Compound	Space group	Case	Method	Remark	Result	observed
MgMnSe$_2$	P4/nmm	2 + 2 superlattice	PET-OMat-S (machine-learned potential)	not the ground state	formation energy per atom -0.80 eV per atom	-
Mo$_2$C	P-3m1	-	hybrid DFT (HSE06)	-	K$_0$ 305 GPa	Mo2C (Pbcn): bulk modulus = 307 GPa (by high-pressure x-ray diffraction)